Simulation summary

| crystal | space group | system | theory | remark | result | experiment |
|---|---|---|---|---|---|---|
| AuCl3 | #14 | +1% biaxial strain parallel to (001), zero out-of-plane strain | LDA | doubtful | mh* (harmonic average over directions) 3.064 m₀ | - |
| Au4Si | #121 | - | r2SCAN | - | V/N 18 Å3/atom | - |
| MgIn2SnO6 | #187 | - | HSE06 | - | calculated band gap 1.2 eV | - |
| CuCo5Ge3 | #193 | - | PET-OMat-S (machine-learned potential) | - | V/N 12 Å3/atom | - |
| CaPdAgPb2 | #119 | - | PBEsol | - | calculated band gap 0.0 eV | - |
| LuHBrI | P3m1 | - | SevenNet-0+D3(BJ) (machine-learned potential) | - | formation energy per atom -1.6 eV/atom | - |
| V9O17 | P-1 | -0.75% biaxial strain in the (001) plane | r2SCAN | - | lattice constant a 5.366 Å; length of lattice vector b 6.941 Å; lattice constant c 14.60 Å; D_calc 4.765 g cm⁻³; out-of-plane strain normal to (001) 0.608 % | V9O17 (P-1): a = 5.422, b = 7.014, c = 14.525 Å (single crystal, single-crystal X-ray diffraction, on the paper's own axes) |
| Co3RuNi4Si4 | P-1 | -1% biaxial strain in the (100) plane | HSE06 | - | DOS within ~0.4 eV of EF 0.490 states/eV per atom | - |